- B2NP [P-4m2, #115]: HSE06 computed max. energy gap near EF 1.976 eV, computed E_gap (HOMO-LUMO) 1.976 eV
- wurtzite ZnO [P63mc, #186]: DD-RSH-CAM computed max. energy gap near EF 3.947 eV, computed E_gap (HOMO-LUMO) 3.947 eV; vs experiment: band gap 3.4 eV (298 K)
- Sb2AsS2 [C2/m, #12], Zn_{S} center (3-fold site), 8.33% Zn-doped: HSE06+D3 computed max. energy gap near EF 0.507 eV, computed E_gap (HOMO-LUMO) 0.507 eV
- wolframite-type MgWO4 [P2/c], Y substituting for Mg, 1 in 4: HISS computed max. energy gap near EF 3.658 eV, computed E_gap (HOMO-LUMO) 1.906 eV, total spin magnetic moment of the cell 1 μB; vs experiment: MgWO4 (P2/c): optical gap 4.17 eV (at an unstated temperature, by ultraviolet–visible spectroscopy, on a sample made by solid-state reaction)
- Ga2GeO5 [Pnnm, #58], Be_{Ga} center (6-fold site), 1/8 substitution: TM computed max. energy gap near EF 1.954 eV, computed E_gap (HOMO-LUMO) 0.885 eV
- orthorhombic-II HfO2: HSE06 computed max. energy gap near EF 4.909 eV, computed E_gap (HOMO-LUMO) 4.909 eV; vs experiment: HfO2 (phase not stated): band gap 5.6 eV
- Zn4STe3 [P3m1, #156], Bi_{Te} center (site 2 of 3), 1/12 substitution: DD-r²SCANH (remark: doubtful) computed max. energy gap near EF 0.696 eV, total spin magnetic moment of the cell 0.000 μB, largest atomic spin magnetic moment 0.000 μB
- Rb2GeAs2 [Ibam, #72]: LDA computed max. energy gap near EF 0.545 eV, computed E_gap (HOMO-LUMO) 0.545 eV
- HfSn2S6 [P-3m1, #164]: DD-PBE0 computed max. energy gap near EF 1.922 eV, computed E_gap (HOMO-LUMO) 1.922 eV
- Li2CaHfF8 [I-4, #82], O_{F} center (next to 1 Hf and 1 Li), 1/32 substitution: HSE06 computed max. energy gap near EF 4.148 eV, computed E_gap (HOMO-LUMO) 4.016 eV, total spin magnetic moment of the cell 1 μB, largest atomic spin magnetic moment 0.831 μB
- HfPtS2Se2 [P-3m1, #164]: evGW0@r²SCAN computed max. energy gap near EF 1.177 eV, computed E_gap (HOMO-LUMO) 1.177 eV
- CaZnO2 [P3121, #152], Ga_{Zn} center, 1/9 substitution: HSE06 computed max. energy gap near EF 3.649 eV, computed E_gap (HOMO-LUMO) 0.000 eV